Computed values

Calculations on AlSe4SiY2 (No. 164) with HSE06 yield a theoretical band gap of 0.97 eV.

With r2SCAN, we obtain for LaNiSi (P213) a theoretical band gap of 0.00 eV. In the lab, LaNiSi (I41md) shows a band gap of 0 eV (a metal, no gap).

With r2SCAN, we obtain for NaReN2 (P-6m2) a theoretical band gap of 0.24 eV.

With r2SCANh, we obtain for Sr8Ag7Cu(AsO4)8 (C2) a theoretical band gap of 2.00 eV.